PbSnZnSe₃ (P3m1) | r2SCAN (remark: doubtful: it relaxed to a cell whose proportions differ from the given one's by over 8%) | V/N: 27.4 Å³ per atom
TaBAsO (P4/nmm), lattice fixed to that of VBAsO | PBEsol+SOC | DOS near E_F (about ±0.2 eV): 0.674 states/eV per atom
Pb₃GeSe₄ (Pm), P1 ordering | rVV10 | energy per atom referenced to the Pm atomic arrangement: -0.001 meV/atom
ZnSiO₃ (Ibam), ε_[001] = -1%, uniaxial | MS1 | E_strain: 0.820 meV/atom | axial stress under uniaxial loading (tensile positive): -1.950 GPa
Ag₅Au₂ (C2/m), +2% (100) biaxial strain | EAM (force field) | E_strain: 4.549 meV/atom | average of the two in-plane principal stresses (tension taken as positive): 2.032 GPa
Ti3SnO8 (P2), +1.5% uniaxial strain along [100] | GLLB-SC | effective mass of electrons: 1.53 m_0
MnFe11Co4Pd2Ni2 (I4mm) | PBEsol | formation energy: 0.03 eV per atom
Ru₂CuAl₆ (C2/c), ε_[010] = -0.5%, uniaxial | r2SCAN | calculated band gap E_g: 0.00 eV
Sn₃Si₆C (Imm2) | mBEEF (remark: doubtful: the k-mesh, or the interpolation on it, may be too coarse) | DOS near E_F (about ±0.2 eV): 0.131 states/eV per atom
Pd₂CuSn (P4/mmm) | HSE06 | θ_D from elastic constants: 279.5 K
Au₂Co₂TeO₆ (C2/m), +3% (010) biaxial strain | HSE06 | calculated band gap E_g: 1.09 eV
Be4ZnSe5 (I-4m2) | HSE06 | formation energy: -0.91 eV per atom
ordered Cd₀.₇₅Zn₀.₂₅S₀.₂₅Se₀.₇₅ (P3m1) | LDA | calculated band gap E_g: 0.32 eV
Mn₂FeSn (P4/mmm), lattice fixed to that of Mn₂FeGe | PBEsol | total magnetic moment per atom: 1.38 Bohr magnetons per atom; vs measured: unstrained Mn2FeSn (alloy, P63/mmc): saturation moment per atom 1.045 μB (5 K, neutron powder diffraction)
Cs₂H₂SSe (P1̄), ordered, space group P1̄, 100% unlike pairs | HSE06 | calculated band gap E_g: 4.01 eV
PdNiIn₂Bi (P3m1) | PBEsol | DOS near E_F (about ±0.2 eV): 0.513 states/eV per atom
ordered Ga₀.₆Al₀.₄P₀.₈Sb₀.₂ (Imm2), (001) in-plane biaxial strain of +4.5%, no out-of-plane cell relaxation | evGW0@PBEsol | calculated direct gap E_g,dir: 1.361 eV
Y₅HfN₆ (C2/m), P = 10 GPa | r2SCAN | DOS near E_F (about ±0.4 eV): 0.115 states/eV per atom
TaHgCu (P4/nmm), on the lattice of TaAgCu | TM | DOS near E_F (about ±0.2 eV): 0.517 states/eV per atom
CO₂ (Pbcn), -2.25% (100) biaxial strain | PET-MAD-S 1.6+D3(BJ) (machine-learned potential) (remark: without LO-TO splitting) | ω_max(Γ): 2326 cm⁻¹; vs measured: CO2 (alpha-CO2 (cubic), Pa-3): highest zone-centre phonon 2344 cm⁻¹ (film, 65 K, infrared transmission spectroscopy)
SrRu₂SiP (I4mm) | r2SCAN | DOS near E_F (about ±0.2 eV): 0.427 states/eV per atom
CdAuF5 (P-1) | r2SCAN | harmonic mean of the directional hole effective masses: 1.918 m_0
K₄In₄Po₃Te (Cm) | PET-MAD-S 1.6 (machine-learned potential) | G_H: 11.03 GPa | Young's modulus E in the Hill approximation: 28.07 GPa | Poisson's ratio from the Hill-averaged bulk and shear moduli: 0.272 | longitudinal acoustic velocity (polycrystalline average): 2.667 km/s | transverse sound velocity v_t of the polycrystalline aggregate: 1.492 km/s | θ_D from elastic constants: 146.7 K
AgSeO₃ (C2/m) | rev-vdW-DF2 | calculated band gap E_g: 0.00 eV